Simulation summary

ZnCdTe2 (space group P-4m2), +3% uniaxial strain along [110], other dimensions held by r2SCAN-L => hole effective mass m_h* harmonically averaged over directions 0.223 m₀
CrRh3 (space group Pm-3m), +2% biaxial strain in the (001) plane, other dimensions held by DFT (PBEsol) => electronic DOS in a window of about ±0.2 eV centered on the Fermi energy 0.977 states/eV per atom, mean magnitude of the group velocity on the Fermi surface 4.751 10⁵ m/s, spin polarization near the Fermi level 37.33 %, maximum spin magnetic moment on a single atom 1.830 Bohr magnetons, MAE (positive for easy axis) -0.009 meV/atom, volumetric magnetocrystalline anisotropy K_mc (positive for easy axis, negative for easy plane) -0.103 MJ/m³
zirconium monotelluride (ZrTe) (space group P-6m2, No. 187), ε_[11-20] = +2.4%, uniaxial by DFT (PBEsol) => V/N 24 A^3/atom [observed: unstrained ZrTe (P-6m2): volume 23.68 Å³/atom (diffraction)]
Mg2Pb3Se3S2 (space group Imm2, No. 44), ε_[100] = +1.5%, uniaxial by DFT (PBEsol) => hole effective mass m_h* harmonically averaged over directions 0.294 m₀, E_strained − E_unstrained 1.230 meV/atom, stress along the uniaxial loading direction (positive for tension) 1.106 GPa
aluminum niobium vanadium oxide Al2NbVO8 (space group Pmma, No. 51), (001) plane strained biaxially by +2.4% by r2SCAN meta-GGA (remark: doubtful) => CBM effective mass 4.32 m₀
zinc thiogallate (ZnGa2S4) (space group P-3m1, No. 164), P = 2 GPa by HSE06+D3 => calculated smallest direct gap 1.734 eV, hole effective mass m_h* harmonically averaged over directions 0.555 m₀
VSnS3Se (space group Ima2, No. 46) by PET-OMat-S (machine-learned potential) (remark: without LO-TO splitting) => highest Γ-point phonon frequency 371 cm-1
Rb2CsNbO4 (space group I-4) by DFT (PBEsol) => calculated energy gap 3.2 eV
L10 CoPt, (001) plane strained biaxially by -2.25% by HSE03 => V/N 14 A^3/atom [observed: unstrained CoPt (P4/mmm): volume 13.34 Å³/atom (diffraction)]
cesium gold iridium chloride Cs2AuIrCl6 (space group Fm-3m, No. 225) by r2SCAN meta-GGA => formation enthalpy -1.2 eV atom⁻¹
cobalt indium manganese sulfide Co2In3MnS8 (space group R-3m, No. 166) by SevenNet-l3i5 (machine-learned potential) => VRH shear modulus G 21.24 GPa, E_Hill 57.55 GPa, elastic stiffness constant C11 96.41 GPa, elastic stiffness constant C12 47.16 GPa, elastic stiffness constant C13 49.75 GPa, elastic stiffness constant C33 108.2 GPa
C8H8OS2 (space group P-1) by HSE06+D3 => calculated energy gap 2.8 eV